K4P4O8N4H4·4H2O (P21/c): calculated and measured properties

Volume
- lab: 11.87 Å³/atom (diffraction)
- calculated, DFT-r2SCAN: 11.7 Å³/atom